{"compound": "O12Re2Sr3V2", "space_group": "P4mm, tetragonal", "method": "r²SCAN+U", "formation energy [eV per atom]": -2.6}
{"compound": "B2Co2Mn", "space_group": "Cmmm, orthorhombic", "method": "DFT-r2SCAN", "remark": "the magnetic order is undecided", "net spin moment [μ_B/atom]": 1.2}
{"compound": "Gd2O3 (gadolinium(III) oxide)", "space_group": "Ia-3, cubic", "lab value": "density 7.41 g/cm³ (288 to 298 K); Gd2O3 (C2/m): optical gap 5.1 eV (roughly, at an unstated temperature, by electron energy-loss spectroscopy, on a thinned polycrystal)", "method": "DFT-HSE06", "computed Eg (direct) [eV]": 5.27, "density ρ [g/cm³]": 7.64}
{"compound": "CrAsO4 (chromium(III) arsenate)", "space_group": "Cmmm, orthorhombic", "method": "r²SCAN+U+rVV10", "density ρ [g/cm³]": 5.59, "formation energy with respect to competing phases [meV/atom]": 19}
{"compound": "Cl6IrRb", "space_group": "R-3m, rhombohedral", "method": "r²SCAN+rVV10", "net spin moment [μ_B/atom]": 0.0}
{"compound": "ZrCl3 (zirconium trichloride)", "space_group": "P-1, triclinic", "lab value": "ZrCl3 (phase not stated): formation enthalpy -171 kcal/mol (298 K)", "method": "r²SCAN+rVV10", "formation energy [eV per atom]": -2.1}
{"compound": "Fe4NaO8Sc", "space_group": "R3m, rhombohedral", "method": "DFT-r2SCAN", "highest magnetic moment on any atom [μ_B]": 3.81, "saturation magnetization [T]": 0.00, "energy by which FM order is favored over the best competing order [meV per magnetic atom]": -155}
{"compound": "BrS2Tl5", "space_group": "I4/mcm, tetragonal", "method": "r²SCAN+rVV10", "volume [Å^3/atom]": 29}
{"compound": "TiNF (titanium nitride fluoride)", "space_group": "P4/nmm, tetragonal", "method": "r²SCAN+rVV10", "net spin moment [μ_B/atom]": 0.0}
{"compound": "GdH12LaN6", "space_group": "R-3, rhombohedral", "method": "r²SCAN+rVV10", "formation energy [eV per atom]": -0.7}
{"compound": "AuSbSr2", "space_group": "Fm-3m, cubic", "method": "DFT-PBE", "computed bandgap [eV]": 0.6}
{"compound": "LiBF4 (lithium fluoroborate)", "space_group": "Cmcm, orthorhombic", "method": "G₀W₀@r²SCAN", "smallest direct energy gap from single-shot GW with r²SCAN orbitals and eigenvalues [eV]": 14.64, "offset of the smallest direct gap above the band gap in G0W0 starting from r2SCAN [eV]": 0.07}
{"compound": "FeNTi2", "space_group": "P6_3/mmc, hexagonal", "method": "DFT-r2SCAN", "density ρ [g/cm³]": 5.71, "formation energy with respect to competing phases [meV/atom]": 199, "cohesive energy [eV per atom]": 5.63, "DOS at the Fermi level [per eV per atom]": 0.44}
{"compound": "GdLuPd2", "space_group": "Fm-3m", "method": "DFT-r2SCAN", "net spin moment [μ_B/atom]": 0.0}
{"compound": "InPO4·H2O", "space_group": "P-1, triclinic", "method": "DFT-PBE", "net spin moment [μ_B/atom]": 0.0}
{"compound": "InPbTi6", "space_group": "Fm-3m, cubic", "system": "nonmagnetic calculation", "method": "DFT-r2SCAN", "volume [Å^3/atom]": 18}